compound & space group & case & method & remark & result & experiment \\
\hline
monoclinic Ni₇Cu₃ (100) & C2/m, #12 & film thickness 12.3 Å & PET-OMat-S (machine-learned potential) & - & surface energy σ 2.20 J m-2 & - \\
rhombohedral MnPdTe₂ & R3m, #160 & - & rVV10 & - & magnetic moment 0.89 μB/atom & - \\
hexagonal Nb₂CuC & P6₃/mmc, #194 & manganese on the niobium site, sublattice concentration 1/16 & SOGGA & - & electronic density of states near the Fermi level (within about 0.4 eV) 0.650 states/eV per atom & - \\
rhombohedral Sc₂Ga₂AlN₅ & R3m, #160 & neutral fluorine in an interstitial position, 40-atom simulation cell & HSE06 & doubtful: the cell, or its vacuum, may be too small for this result & calculated maximum gap around the Fermi energy 1.536 eV & - \\
monoclinic La₂AuGe & P2₁/m, #11 & - & r2SCAN & - & electronic density of states near the Fermi level (within about 0.4 eV) 0.895 states/eV per atom & - \\
orthorhombic Fe₂Pd₇ (001) & Fmmm, #69 & film thickness 11.6 Å & optPBE-vdW & - & electronic density of states near the Fermi level (within about 0.2 eV) 0.811 states/eV per atom; spin polarisation in the vicinity of the Fermi level -51.42 %; maximum local spin moment 3.312 Bohr magnetons & - \\
Zn4SeTe3 & P3m1 & neutral Te-on-Se antisite, 32-atom cell, from the pure elements & r2SCAN & - & formation energy 0.42 eV & - \\
monoclinic InSnI₃ (110) & C2/m, #12 & film thickness 17.2 Å & SOGGA & doubtful: it includes the strain energy of another functional's geometry & surface energy σ 0.15 J m-2 & - \\
monoclinic VOBr₂I & C2/m, #12 & - & rev-vdW-DF2 & - & calculated bandgap energy 0.31 eV & - \\
tetragonal CrTiZrN₃ (110) & I4mm, #107 & film thickness 6.5 Å & r2SCAN & - & surface energy σ 1.22 J m-2 & - \\
tungstenite (WS₂) & P6₃/mmc, #194 & 2D slab, 3L & LDA & - & electron affinity (EA) 3.86 eV & WS2 (R3m): electron affinity 3.62 eV (film, 1 layer, inverse photoemission with UPS) \\
TiIr8 & I4/mmm & - & PET-OMat-S (machine-learned potential) & without LO-TO splitting & top zone-centre optical mode 249 cm⁻¹ & - \\